Simulation summary

DFT-r2SCAN run on Fe2Ni2Ir in P63/mmc finished: net magnetic moment μ = 1.63 μB/atom
r2SCAN+rVV10 run on Mg2CrBi in Cmmm finished: net magnetic moment μ = 0.00 μB/atom
r2SCAN+rVV10 run on Sc3Se5 in C2/m finished: net magnetic moment μ = 0.00 μB/atom
DFT-r2SCAN run on W4MnSi2 in C2 finished: net magnetic moment μ = 0.00 μB/atom
DFT-PBEsol run on Co2FeAl in Fm-3m finished: net magnetic moment μ = 1.24 μB/atom; vs expt.: saturation moment per atom 1.323 μB (L2_1 Heusler, partly disordered, SQUID magnetometry)
DFT-r2SCAN run on FeNi3Sn4 in P-3m1 finished: net magnetic moment μ = 0.00 μB/atom
r2SCAN+rVV10 run on ZrAsF in P1 finished: net magnetic moment μ = 0.00 μB/atom
DFT-r2SCAN run on TiSnO4 in Pmc21 finished: net magnetic moment μ = 0.00 μB/atom
r2SCAN+rVV10 run on IrO(NO3)2 in P21/m finished: net magnetic moment μ = 0.00 μB/atom
DFT-r2SCAN run on Cu4SnTe4 in C2/m finished: net magnetic moment μ = 0.00 μB/atom
DFT-r2SCAN run on V3Cu2 in I4/mmm finished: net magnetic moment μ = 0.00 μB/atom
DFT-r2SCAN run on Rb3Y2(AsO4)3 in C2 finished: net magnetic moment μ = 0.00 μB/atom